| Compound | Symmetry | Case | Theory | Remark | Result | expt. |
|---|---|---|---|---|---|---|
| La$_2$RuAlO$_6$ | Fm$\bar{3}$m | - | DFT (PBE) | doubtful: it includes the strain energy of another functional's geometry | energy of formation -2.70 eV per atom | - |
| PdPtSi2 | Pmn21 | - | PET-OMAD-S (machine-learned potential) | - | volume 14.7 Å³ per atom | - |
| CsLaS$_2$ | R$\bar{3}$m | - | DFT (PBEsol) | - | volume 31.5 Å³ per atom | - |
| Fe$_3$AsO$_7$ | R3m | AFM, alternating (0001) planes | PBE+U | doubtful: it includes the strain energy of another functional's geometry | energy relative to the ferromagnetic start -146.2 meV per Fe atom | - |
| ordered Si$_{0.5}$Ge$_{0.5}$ | R3m | biaxial ε$_∥$ = +1%, (11$\bar{2}$0) plane | r2SCAN meta-GGA | - | hole mass (harmonic mean over directions) 0.141 m_e | - |
| GeSn$_2$N$_4$ | P2$_1$/m | - | mBJ | - | mean electron mass 0.22 electron masses | - |
| Pb$_2$ZrSnO$_6$ | R3m | - | SevenNet-l3i5 (machine-learned potential) | - | shear modulus (Hill average) 48.93 GPa; Young's modulus (Hill average) 128.5 GPa; energy relative to the P4/mmm structure -40.22 meV/atom | - |
| Lu$_3$In$_2$As$_5$ | C2/m | - | DFT-LDA | doubtful | energy of formation -0.80 eV per atom | - |
| Ca2AuN | Fm-3m | - | r2SCAN meta-GGA | - | theoretical band gap 0.47 eV | - |
| Nb$_7$Co$_6$ | R$\bar{3}$m | under biaxial strain of +1.5% in the (0001) plane, other dimensions fixed | DFT (PBE) | - | mean distance to the nearest neighbour 2.565 Å; shortest distance from Co to its first shell of neighbours 2.459 Å; longest distance from Co to its first shell of neighbours 3.048 Å | - |
| MgCdIn$_4$O$_8$ | F$\bar{4}$3m | - | MACE-MPA-0 (machine-learned potential) | - | lowest optical phonon at the zone centre (negative if imaginary) 77.07 cm⁻¹ | - |
| Li$_2$NF | P$\bar{6}$m2 | 15 GPa | DFT (PBEsol) | - | density of states within about 0.2 eV of the Fermi level 0.093 states/eV per atom | - |
| BiWVO$_6$ | C2/m | - | r2SCAN meta-GGA | - | net moment 0.22 μB per atom | - |
| rhombohedral Al4C3 | R-3m | +3% biaxial strain in the (0001) plane | PBE0 | - | theoretical smallest direct gap 3.514 eV | - |
| Nb$_2$C (niobium hemicarbide) | P$\bar{3}$m1 | - | DFT (PBE) | - | density of states within about 0.2 eV of the Fermi level 0.446 states/eV per atom | - |
| ScLuS$_3$ | R$\bar{3}$c | - | DFT (PBE) | - | density 4.439 g/cm³; mean distance to the nearest neighbour 2.477 Å; lattice constant a 6.838 Å; lattice constant c 17.52 Å; mean distance from the S site to its 3 nearest neighbours 2.575 Å | - |
| KFeO$_2$ (potassium monoferrite) | Fd$\bar{3}$m | - | DFT (PBEsol) | not the ground state | volume 17.8 Å³ per atom | KFeO2 (Pbca): volume 15.55 Å³/atom (diffraction) |
| Co$_3$LaB | Pm$\bar{3}$m | - | MACE-MPA-0 (machine-learned potential) | - | shear modulus (Hill average) 41.92 GPa; Young's modulus (Hill average) 114.7 GPa; elastic constant C11 252.7 GPa; elastic constant C12 90.60 GPa; elastic constant C44 26.06 GPa; Poisson's ratio (Hill average) 0.368 | - |
| LiPdSn2 | Fm-3m | - | WC | without LO-TO splitting | top optical phonon 303 cm⁻¹ | - |
| WPO$_5$ | Pnma | +2% uniaxial deformation along [010] | DFT (PBEsol) | - | theoretical band gap 0.00 eV | - |
| stannite copper cadmium tin selenide | I$\bar{4}$2m | biaxial ε$_∥$ = -0.5%, (001) plane | DFT (PBEsol) | - | lattice constant a 5.773 Å; lattice constant c 11.47 Å; density 5.855 g/cm³; mean distance to the nearest neighbour 2.444 Å; shortest distance from Sn to its first shell of neighbours 2.587 Å; longest distance from Sn to its first shell of neighbours 2.587 Å | unstrained Cu2CdSnSe4 (I-42m): a = 5.825, c = 11.389 Å (295 K, powder XRD); unstrained Cu2CdSnSe4 (tetragonal, I-42m): density 5.77 g/cm³ (calculated from lattice parameters, X-ray) |
| BaPbTi$_2$O$_6$ | Pmm2 | under biaxial strain of +3% in the (001) plane, other dimensions fixed | DFT (PBEsol) | - | hole mass (harmonic mean over directions) 1.067 m_e; energy relative to the unstrained cell 23.11 meV/atom; mean in-plane stress, positive in tension 9.330 GPa | - |
| HfTi3O8 | C222 | - | GFN1-xTB (tight binding) | - | volume 10.7 Å³ per atom | - |
| PtNiGeSi | P21/m | -2.25% biaxial strain in the (100) plane, other dimensions held | DFT (PBE) | - | density of states within about 0.2 eV of the Fermi level 0.322 states/eV per atom; energy relative to the unstrained cell 16.45 meV/atom; mean in-plane stress, positive in tension -8.422 GPa | - |